Crystal, Space group, Theory, Mean atomic volume [Å³ per atom], experimental value
C10H4Cl2N2S, P-1, r2SCAN+D3(BJ), 12.5, "volume = 13.25 Å³/atom (299 K, diffraction)"